First-principles data

rev-vdW-DF2 run on Ti2SnPtS8 (P3m1), -0.8% (0001) biaxial strain finished: volume = 19.9 Å³ per atom
r²SCAN+rVV10 run on rocksalt gallium nitride, +1.5% biaxial strain parallel to (110), zero out-of-plane strain finished: energy relative to the unstrained cell = 7.954 meV/atom, mean in-plane stress, positive in tension = 8.811 GPa
PET-OMat-S (machine-learned potential) run on ZnGaNO (Pca21), +3% uniaxial strain along [100], other dimensions held finished: energy relative to the unstrained cell = 8.199 meV/atom, uniaxial stress, positive in tension = 7.154 GPa
PET-OMAD-S (machine-learned potential) run on V7Cu (I4/mmm) finished: lowest optical phonon at the zone centre (negative if imaginary) = 127.7 cm⁻¹
DFT (PBEsol) run on Ta4Co3 (P6/mmm) finished: calculated band gap = 0.00 eV
DFT (LDA) run on CuSn2O3 (P4mm) (remark: doubtful: it includes the strain energy of another functional's geometry) finished: formation energy = -1.26 eV per atom
SevenNet-0+D3(BJ) (machine-learned potential) run on C8H10BrNO (P-1) finished: volume = 9.4 Å³ per atom; vs observed: volume 10.09 Å³/atom (295 K, diffraction)
PET-MAD-S 1.6 (machine-learned potential) run on PtAu5 (P-62m), -1% uniaxial strain along [1-100] finished: energy relative to the unstrained cell = 0.550 meV/atom, uniaxial stress, positive in tension = -1.052 GPa
DFT (PBEsol) run on Ti2Co4GaAl (P4/mmm), P4/mmm ordering, 100% unlike pairs finished: magnetic moment = 0.24 μB per atom
hybrid DFT (HSE06) run on NaLiZnO2 (P3m1), -3.6% [0001] uniaxial strain finished: volume = 10.7 Å³ per atom
DFT (PBEsol) run on Sc2PSe (Pmmn), same cell size and shape as Sc2AsSe finished: density of states within about 0.2 eV of the Fermi level = 0.351 states/eV per atom, shear modulus (Hill average) = 56.16 GPa, Young's modulus (Hill average) = 136.1 GPa, Poisson's ratio (Hill average) = 0.211, longitudinal speed of sound in a polycrystal = 6.048 km/s, transverse speed of sound in a polycrystal = 3.659 km/s
DFT (r2SCAN) run on Ru3GaGe2 (P63/mmc) finished: formation energy = 0.02 eV per atom
DFT (LDA) run on TiRu7 (Fm-3m) finished: density of states within about 0.2 eV of the Fermi level = 1.095 states/eV per atom
HISS run on UCo5Si3 (P4/mmm) finished: density of states within about 0.2 eV of the Fermi level = 0.336 states/eV per atom, spin polarisation near the Fermi level = -26.64 %, largest spin moment on one atom = 1.963 μB
r²SCAN+D4 run on C14H12F4I2N2 (P21/c) finished: electron effective mass = 2.68 electron masses
DFT (PBEsol) run on RbNaIrF6 (P312) finished: magnetic moment = 0.11 μB per atom